Computed values

- CsI [Fm-3m]: DFT-PBEsol bulk modulus 10 GPa; vs experimental value: CsI (Pm-3m): bulk modulus 12.2 GPa
- titanium mononitride: DFT-PBEsol bulk modulus 301 GPa; vs experimental value: bulk modulus 292 GPa
- TiAgRu₂ [I-4m2, #119]: PET-OMat-S (machine-learned potential) bulk modulus 196 GPa
- ScAlN2 [P-4m2], -0.8% biaxial strain in the (001) plane: DFT-PBEsol bulk modulus 173 GPa
- ScGaPAs [P3m1, #156]: DFT-PBEsol bulk modulus 66 GPa
- TiMoC [R3m, #160]: SevenNet-l3i5 (machine-learned potential) bulk modulus 190 GPa
- zinc-blende CdSe [F-43m]: DFT-PBEsol bulk modulus 52 GPa; vs experimental value: CdSe (P63mc): bulk modulus 55 GPa
- indium(III) nitride [F-43m, #216]: DFT-PBEsol bulk modulus 135 GPa; vs experimental value: InN (P63mc): bulk modulus 126 GPa (powder)
- InGa₂Sb₃ [I-4m2, #119]: DFT-PBE bulk modulus 43 GPa
- Rh2AlZn [P4/mmm]: PET-OMAD-S (machine-learned potential) bulk modulus 191 GPa
- GaAlSb₂ [P-4m2, #115], under biaxial strain of -1.2% in the (001) plane: DFT-PBEsol bulk modulus 56 GPa
- cadmium(II) oxide [Fm-3m, #225]: PET-OMAD-S (machine-learned potential) bulk modulus 138 GPa; vs experimental value: bulk modulus 140 GPa